crystal & space group & case & measured & method & remark & result \\
\hline
As4 Be1 Si2 Zn1(1 1 0) surface & I$\bar{4}$, #82 & - & - & r2SCAN meta-GGA & - & surface energy 0.87 J/m² \\
Na2WO4 & Fd-3m & - & - & DD-r²SCANH with spin-orbit coupling & - & excess of the least direct gap over the band gap by DD-r2SCANH 0.00 eV \\
Dy6C3S2 & C2/m & - & - & r2SCAN meta-GGA & - & bulk modulus 95 GPa \\
B1 N7 Ti8 & Fm$\bar{3}$m, #225 & ISPIN = 1 & - & r2SCAN meta-GGA & - & volume 9.7 Å³ per atom \\
B4 C1 & Cm, #8 & Fe$_{B}$ defect & - & r²SCAN, against HSE06's band edges & - & defect's donor level, below the conduction-band bottom 2.28 eV; defect's acceptor level, above the valence-band top 2.48 eV; defect's deepest level, from the nearer band edge 1.52 eV \\
Hf3 O1 Zr1 & Cm, #8 & - & - & RPBE & - & adsorption energy of N by RPBE -2.92 eV \\
Si4 W3 & I4mm, #107 & - & - & r2SCAN meta-GGA & - & density 11.21 g/cm³; cohesive energy 5.94 eV/atom; states at Fermi level 0.487 per eV per atom \\
Au1 Sn1 Tm1(1 1 0) surface & F$\bar{4}$3m, #216 & slab: large & - & RPBE & - & adsorption energy of H by RPBE -0.313 eV \\
Sc2Ni2Ge3 & Cmcm & - & - & r2SCAN meta-GGA & - & density 6.42 g/cm³; energy above competing phases 16 meV/atom; cohesive energy 4.85 eV/atom; states at Fermi level 0.44 per eV per atom \\
Bi1 Mg1 O3 & R3, #146 & - & - & r2SCAN meta-GGA & - & formation energy -1.78 eV per atom \\
HgXe7I8F56 & C2/m & - & - & r²SCAN+rVV10 & - & formation energy -1.46 eV per atom \\
defect chalcopyrite MnGa$_{2}$S$_{4}$ & - & - & MnGa2S4 (C2/c): volume = 20.77 Å³/atom (diffraction) & r²SCANh & - & volume 21.9 Å³ per atom \\
Ag1 In1 Zr1 & F$\bar{4}$3m, #216 & - & - & HSE06 hybrid DFT & - & theoretical least direct gap 0.26 eV; theoretical band gap with spin-orbit coupling 0.12 eV \\
2H-LiNbS$_{2}$ & - & - & - & r2SCAN meta-GGA & - & shear modulus 62 GPa; Young's modulus 149 GPa \\
Be1 P2 Sn1 & I$\bar{4}$2d, #122 & - & - & an optimally tuned hybrid with spin-orbit coupling & - & theoretical band gap 1.66 eV \\
Mo3 N1 Ni2(2 1 1) surface & P4$_{1}$32, #213 & ISPIN = 1 & - & r2SCAN meta-GGA & - & work function 4.03 eV \\
Ge1 Hf2 Ni1 & P2$_{1}$/m, #11 & - & - & r2SCAN meta-GGA & - & net magnetic moment 0.00 μB per atom \\
wurtzite AlN & P6$_{3}$mc, #186 & Mg$_{Al}$ defect & - & r²SCAN, against HSE06's band edges & - & defect's acceptor level, above the valence-band top 1.00 eV; defect's deepest level, from the nearer band edge 1.00 eV; peak of the defect's emission 3.95 eV; defect's classical barrier to capture 5.95 eV \\
BaAg2SiTe4 & I222 & - & - & r2SCAN meta-GGA & - & formation energy -0.64 eV per atom \\
Cu1 P2 & P2$_{1}$/c, #14 & neutral Va$_{Cu}$ defect & - & r2SCAN meta-GGA & - & change of the net moment by a vacancy 0.00 μB \\
In3 Se2 Te2(2 0 1) surface & C2/m, #12 & - & - & r²SCAN+rVV10 & - & work function 4.45 eV \\
Ge1 Ta2 V3(10$\bar{1}$2) surface & P6$_{3}$/mmc, #194 & - & - & r2SCAN meta-GGA & - & surface energy 2.79 J/m² \\
Au7 Ge2 K4(01$\bar{1}$2) surface & R$\bar{3}$m, #166 & - & - & r2SCAN meta-GGA & - & surface energy 0.49 J/m² \\
Al35 As18 Mo1 P18 & Pm, #6 & - & - & r²SCANh & the magnetic order is undecided & largest atomic moment 1.75 μB; magnetisation 0.02 T \\